{"formula": "α-Ge3N4", "case": "uniaxially strained by -1% along [0001]", "xc": "PET-OMat-S+D3(BJ) (machine-learned potential)", "volume per atom [Å^3/atom]": 12.5}
{"formula": "PdCuAuSn intermetallic", "sg": "Pmm2, No. 25", "xc": "r²SCAN", "volume per atom [Å^3/atom]": 16.4}
{"formula": "cadmium zinc aluminum oxide CdZnAl4O8", "sg": "Cm, No. 8", "xc": "SevenNet-0 (machine-learned potential)", "volume per atom [Å^3/atom]": 10.5}
{"formula": "MgCdZn3S5", "sg": "R3m", "xc": "DFT-LDA", "volume per atom [Å^3/atom]": 20.3}
{"formula": "FeSi-type RuSi", "sg": "P2_13, No. 198", "case": "under an applied pressure of 3 GPa", "xc": "PET-OMat-S (machine-learned potential)", "volume per atom [Å^3/atom]": 13.1}
{"formula": "orthorhombic tridymite (SiO2)", "sg": "C222_1, No. 20", "case": "biaxially strained by -1% in the (001) plane", "xc": "PET-MAD-S 1.6 (machine-learned potential)", "volume per atom [Å^3/atom]": 14.5, "lab value": "unstrained SiO2 (C2221): volume = 15.08 Å³/atom (diffraction)"}
{"formula": "Cd2MgZnS2Se2", "sg": "Fmm2, No. 42", "xc": "PET-MAD-S 1.6 (machine-learned potential)", "volume per atom [Å^3/atom]": 24.8}
{"formula": "ScNbO4", "sg": "P-4m2", "case": "at 10 GPa", "xc": "GGA-PBEsol", "volume per atom [Å^3/atom]": 10.0}
{"formula": "In2Al3P2As3", "sg": "R3m, No. 160", "xc": "GFN1-xTB (tight binding)", "volume per atom [Å^3/atom]": 23.3}
{"formula": "Pd3CuSn2 intermetallic", "sg": "Immm, No. 71", "xc": "r²SCAN", "volume per atom [Å^3/atom]": 17.1}
{"formula": "Ga3N2As", "sg": "P3m1, No. 156", "xc": "GGA-PBEsol", "volume per atom [Å^3/atom]": 14.6}
{"formula": "lutetium gallium oxide LuGa3O6", "sg": "Cm, No. 8", "xc": "GGA-PBE", "volume per atom [Å^3/atom]": 12.6}